formula	space group	system	measured	theory	remark	result
rock salt titanium mononitride	Fm-3m, No. 225	-	volume = 9.49 Å³/atom (diffraction)	PBE	-	volume per atom 9.6 Å3/atom
ZrSiC2	R3m	-	-	PBEsol	-	hole effective mass m_h* harmonically averaged over directions 0.785 m₀
tetragonal zirconium dioxide (1 0 0)	-	10.8 Å thick film	-	PW91	-	VBM depth below vacuum 5.71 eV
PtGa	P213	neutral Pt-on-Ga antisite, 32-atom cell	-	PBE	doubtful	DOS within ~0.4 eV of E_F 0.361 states/eV per atom